We ran HSE06 on MnS in P63/mmc (at 15 GPa) and found that its magnetization M is 0.00 μB per atom.

We ran PET-MAD-S 1.6+D3(BJ) (machine-learned potential) on orthorhombic TaNbBi$_{2}$ in Imm2, orthorhombic and found that its K$_{0}$ is 125 GPa.

We ran PBE+U on NaFe3F10 in I-42m and found that its calculated k-mesh bandgap (can be wider than the actual bandgap, values under 0.1 eV given as 0) is 3.12 eV.

We ran r2SCAN on cubic CuGa$_{5}$Se$_{8}$ in F$\bar{4}$3m, cubic (lattice fixed to that of CuAl$_{5}$Se$_{8}$) and found that its mean distance to the closest neighbouring atom is 2.433 angstrom and its mean distance between the Ga site and its first-shell neighbors is 2.552 angstrom.

When trigonal InAlNSb in P3m1, trigonal is calculated with PBEsol+D3, the DOS near E$_{F}$ (about ±0.2 eV) is 0.237 states/eV per atom.

We ran PBEsol on kyawthuite (BiSbO$_{4}$) (+3.6% shear deformation between [010] and [001]) (remark: doubtful) and found that its directionally averaged hole effective mass (harmonic mean) is 3.051 m_e.

When GeSiO4 in Cmmm is calculated with HSE03, the calculated lowest direct bandgap is 4.826 eV.

When tetragonal FePt$_{2}$Ni in P4/mmm, tetragonal is calculated with r2SCAN, the magnetization M is 1.29 μB per atom.

We ran PBEsol on tetragonal Ru$_{3}$Pt$_{2}$Ni$_{3}$ in P4mm, tetragonal (lattice fixed to that of Fe$_{3}$Pt$_{2}$Ni$_{3}$) and found that its DOS near E$_{F}$ (about ±0.2 eV) is 1.177 states/eV per atom.

We ran LDA on trigonal SnPtSe$_{4}$ in P$\bar{3}$m1, trigonal and found that its mean atomic volume is 21.8 Å³/atom.

We ran PBEsol on Co3NiSi8 in Pmmm (+2% biaxial strain in the (001) plane) and found that its distance from nickel to the furthest atom in its first coordination sphere is 2.344 angstrom and its lattice strain perpendicular to the (001) planes is -1.705 %.

We ran r2SCAN+rVV10 on VFe4 in Fmmm (remark: doubtful) and found that its DOS near E$_{F}$ (about ±0.2 eV) is 0.679 states/eV per atom, its spin polarization near E$_{F}$ is -2.44 % and its maximum local spin moment is 2.575 Bohr magnetons.

When cubic BSb is calculated with PBEsol, the calculated band gap is 0.64 eV.

We ran PBE on monoclinic Hg$_{4}$S$_{3}$Te in Cm, monoclinic (remark: without LO-TO splitting) and found that its ω$_{max}$(Γ) is 245 1/cm.

We ran PBEsol on cubic AuO$_{2}$ in Fm$\bar{3}$m, cubic and found that its heat of formation is 0.41 eV per atom.

When BaSrMn2O6 in P-6m2 (spins ferromagnetic) is calculated with LDA+U, the maximum local spin moment is 2.980 Bohr magnetons.

We ran vdW-DF-cx on monoclinic TaMo$_{3}$S$_{7}$Te in Cm, monoclinic ((100) biaxial strain, ε = -1%) and found that its mean atomic volume is 18.7 Å³/atom.

When chalcopyrite CdSiAs$_{2}$ in I$\bar{4}$2d, tetragonal ((001) biaxial strain, ε = +1.5%) is calculated with PBE, the lattice strain perpendicular to the (001) planes is -1.865 %.

We ran HSE06@PBE on trigonal Mg$_{3}$Zn$_{3}$S$_{5}$Se in P3m1, trigonal and found that its calculated lowest direct bandgap is 2.880 eV.

When orthorhombic NbHfSiGe in Pmmm, orthorhombic is calculated with PBE, the heat of formation is -0.35 eV per atom.

We ran HSE06@PBE on monoclinic CdBiS$_{2}$Br in C2/m, monoclinic and found that its calculated lowest direct bandgap is 2.565 eV.

We ran PET-OMAD-S (machine-learned potential) on monoclinic WMo in P2/m, monoclinic ((001) biaxial strain, ε = +1%) and found that its mean atomic volume is 15.7 Å³/atom.

We ran PBE on trigonal Cu$_{2}$InAlSe$_{4}$ in P$\bar{3}$m1, trigonal and found that its modulus of rigidity (Hill average) is 12.87 GPa, its Hill-averaged Young's modulus is 35.60 GPa, its elastic tensor component C$_{11}$ is 62.87 GPa, its elastic tensor component C$_{13}$ is 35.75 GPa and its elastic tensor component C$_{33}$ is 194.0 GPa.

We ran PBEsol on rhombohedral PbSnSe$_{2}$ in R$\bar{3}$m, rhombohedral (remark: without LO-TO splitting) and found that its ω$_{max}$(Γ) is 142 1/cm.

We ran PBE on tetragonal PbCaTi$_{2}$O$_{6}$ in I$\bar{4}$2m, tetragonal (lattice fixed to that of PbCaHf$_{2}$O$_{6}$) (remark: doubtful) and found that its directionally averaged hole effective mass (harmonic mean) is 1.838 m_e.

We ran WC on monoclinic Sc$_{3}$Ga$_{2}$N$_{5}$ in C2/m, monoclinic ((001) biaxial strain, ε = -0.75%) (remark: doubtful) and found that its electron band mass is 0.45 m_e.

When hexagonal WSiC$_{2}$ in P6$_{3}$mc, hexagonal (ε_[11$\bar{2}$0] = +1.5%, uniaxial) is calculated with PBE, the DOS near E$_{F}$ (about ±0.2 eV) is 0.352 states/eV per atom, the E$_{strained}$ − E$_{unstrained}$ is 2.514 meV per atom and the uniaxial stress (tension positive) is 4.978 GPa.

When Sb (Pm-3m) at ambient pressure is measured, the volume is 31.55 Å³/atom (diffraction). When Sb in Pm-3m (at 4.5 GPa) is calculated with PBEsol, the mean atomic volume is 27.0 Å³/atom.

We ran PBE+D3(BJ) on W3ReS4Se4 in No. 156 and found that its DOS near E$_{F}$ (about ±0.4 eV) is 0.235 states/eV per atom.

We ran r2SCAN on rhombohedral PbSnSSe in R3m, rhombohedral (remark: doubtful: the gap is so narrow that the bands may be crossed or inverted) and found that its calculated band gap is 0.08 eV.

Experiment gives unstrained InSb (zincblende, F-43m) a highest zone-centre phonon of 179.6 cm⁻¹ (300 K, polarized micro-Raman). We ran PET-OMat-S (machine-learned potential) on zinc-blende InSb in F-43m (-2% uniaxial strain along [001]) (remark: without LO-TO splitting) and found that its ω$_{max}$(Γ) is 162 1/cm.

When half-Heusler TiNiSi (ε_[111] = -0.8%, uniaxial) is calculated with HSEsol, the calculated lowest direct bandgap is 1.714 eV.